First-principles data

## wurtzite aluminum nitride
DFT (PBEsol) results
K0: 201 GPa
measured: bulk modulus 211 GPa (wurtzite)

## HfVO4 (P21), +1% biaxial strain in the (010) plane
DFT (PBEsol) results
calculated electronic band gap: 0.00 eV

## TaVSe5 (I4mm), at p = 1 GPa
DFT (PBE) results
volume per atom: 36.9 Å³ per atom

## AlBN2 (Pmm2)
vdW-DF results
ΔHf: -1.09 eV atom⁻¹

## Ba2HfO4 (I4/mmm)
HSE06 hybrid DFT results
calculated electronic band gap: 4.87 eV

## gamma-Si3N4 (Fd-3m), at 6 GPa
PET-MAD-S 1.6 (machine-learned potential) results
volume per atom: 8.1 Å³ per atom
measured: Si3N4 (P63/m) at ambient pressure: volume 10.40 Å³/atom (295 K, diffraction)

## Ti2HfO5 (Cm), -2.4% biaxial strain in the (001) plane
MACE-MPA-0 (machine-learned potential) results
strain-induced change in total energy: 6.021 meV/atom
average in-plane normal stress (+ tensile, − compressive): -3.956 GPa

## titanium aluminum carbide 312 (P63/mmc), -2% biaxial strain parallel to (0001)
r2SCAN meta-GGA results
volume per atom: 12.3 Å³ per atom

## fcc copper
r2SCAN meta-GGA results
D(E) averaged from about 0.2 eV below to about 0.2 eV above EF: 0.281 states/eV per atom
average Fermi velocity: 11.56 10⁵ m/s

## ordered Ge0.5Si5.5C (R3m)
DFT (PBEsol) results
a: 3.631 angstrom
c-axis lattice parameter: 63.54 angstrom
mass density: 2.784 g cm⁻³
mean NN distance: 2.162 angstrom
smallest first-neighbour distance of germanium: 2.305 angstrom
longest Ge bond length in the first coordination shell: 2.376 angstrom

## Hf3MoTi2N6 (C2/m)
DFT-LDA results
remark: doubtful: it includes the strain energy of another functional's geometry
ΔHf: -1.85 eV atom⁻¹

## LiCdO2 (R-3m)
DFT (PBEsol) results
calculated electronic band gap: 0.00 eV

## SnZn3Hf4O12 (Im-3), +2.4% strain along [110], no Poisson relaxation
DFT-LDA results
calculated smallest direct gap: 3.607 eV

## Mg4GdZn2Al6 (Immm)
PBE+U results
calculated gap between occupied and unoccupied bands at the sampled k-points (may overestimate the band gap, reported as 0 below 0.1 eV): 0.00 eV

## monoclinic zirconium dioxide (P21/c)
HSE06@PBE results
calculated electronic band gap: 5.58 eV
measured: band gap 5.3 eV

## GaIn2N3 (P-3m1), same cell size and shape as AlIn2N3
DFT (PBE) results
K0: 205 GPa